Simulation summary

1. monoclinic Cu2SiS3 (Cc, monoclinic): DD-r2SCANH with spin-orbit coupling computed E_gap 2.56 eV; vs experiment: band gap 2.56 eV (powder)
2. Mg2MnSbN (P4/mmm): r2SCAN formation energy with respect to competing phases 26 meV atom⁻¹
3. NaMgSb (F-43m, cubic): HSE06 computed E_gap 1.78 eV
4. AgNO3 (P21/m): r2SCAN+rVV10 magnetic moment per atom 0.00 μB/atom
5. NbS2Cl2 (C2/m, monoclinic): r2SCAN+D4, averaged at 300 K mean hole effective mass mh* 2.56 m_0
6. Zr2InC MAX phase (P6_3/mmc, hexagonal), wavelength: 633, thickness: 10: PBE, from the optical spectrum conduction-electron plasma energy 3.66 eV
7. Ba2CaBr6 (Immm, orthorhombic): r2SCAN ε∞ 3.17, lowest optic-mode frequency ω_opt,min 43 cm-1, highest vibrational frequency 179 cm-1
8. trigonal FeGa2S4: r2SCAN formation enthalpy -0.72 eV per atom
9. Hg2SO4 (Cmme, orthorhombic): r2SCAN+rVV10 D_calc 7.20 g/cm^3, E_coh per atom 3.35 eV per atom
10. Ti4Mo2ZnGe (P4/mmm, tetragonal): isotropic Eliashberg theory in PBEsol isotropic Eliashberg Tc 0.0 K
11. Au5Cd (R32, rhombohedral): linear response in PBEsol λep 0.24
12. Be2C (Fm-3m): HSE06 computed E_gap 1.92 eV
13. PdZrCl6 (C2/c, monoclinic): r2SCAN+rVV10 D_calc 3.20 g/cm^3, formation energy with respect to competing phases 21 meV atom⁻¹, E_coh per atom 3.88 eV per atom
14. ordered Ta0.5Nb0.5B2 (Immm, orthorhombic): r2SCAN magnetic moment per atom 0.00 μB/atom
15. MgRhGeH (P4/nmm, tetragonal): PBEsol magnetic moment per atom 0.00 μB/atom
16. Sc3InO (Pm-3m): LDA D_calc 5.40 g/cm^3, DOS(EF) 0.58 per eV per atom
17. YTeCl (Pmmn): r2SCAN+D4 static dielectric constant κ 11.2
18. TlBiS2 (R3m, rhombohedral): HSE06 computed E_gap 1.01 eV; vs experiment: TlBiS2 (R-3m): band gap 0.4 eV
19. ordered Hf0.5Ti0.5Os (P4/mmm, tetragonal): phonons alone in r2SCAN, at 300 K r2SCAN electron mean free path at room temperature 66.5 nm
20. ZrRhPb (P-62m): r2SCAN+rVV10 formation enthalpy -0.56 eV per atom
21. KIO3 (Pc, monoclinic): r2SCAN D_calc 3.99 g/cm^3, formation energy with respect to competing phases -95 meV atom⁻¹, E_coh per atom 3.12 eV per atom; vs experiment: KIO3 (P1): density 3.89 g/cm³ (298 K)
22. ThScIn2Sn4 (P4/mmm, tetragonal): r2SCAN+rVV10 D_calc 8.22 g/cm^3, formation energy with respect to competing phases 39 meV atom⁻¹, E_coh per atom 4.12 eV per atom, DOS(EF) 0.49 per eV per atom
23. Li3Lu2Te4 (R-3m): r2SCAN+rVV10 mean atomic volume 25.4 Å3/atom
24. SrMg3Hg (P4/nmm, tetragonal): r2SCAN D_calc 4.51 g/cm^3, formation energy with respect to competing phases -13 meV atom⁻¹, E_coh per atom 1.75 eV per atom, DOS(EF) 0.37 per eV per atom
25. GeF2 (Pnma, orthorhombic): r2SCAN mean atomic volume 16.4 Å3/atom; vs experiment: GeF2 (P212121): volume 16.73 Å³/atom (diffraction)
26. LiBa4Ta3O12 (R3m, rhombohedral): r2SCAN computed E_gap 3.68 eV
27. ScGaO2(OH)2 (Pm, monoclinic): r2SCAN+rVV10 formation enthalpy -2.24 eV per atom
28. AgBiS2 (R-3m, rhombohedral): r2SCAN+rVV10 (remark: without LO-TO splitting) ω_max(Γ) 258 cm-1
29. In3TaSe2 (P-6m2, hexagonal): r2SCAN+rVV10, from the optical spectrum conduction-electron plasma energy 5.37 eV
30. InAlTe3 (Cc, monoclinic): r2SCAN formation enthalpy -0.50 eV per atom
31. CsIrS2 (P63/mmc): r2SCAN, harmonic r²SCAN average force constant of cesium 50 N/m
32. La2GeBr2 (R-3m): HSE06 computed smallest direct gap 0.89 eV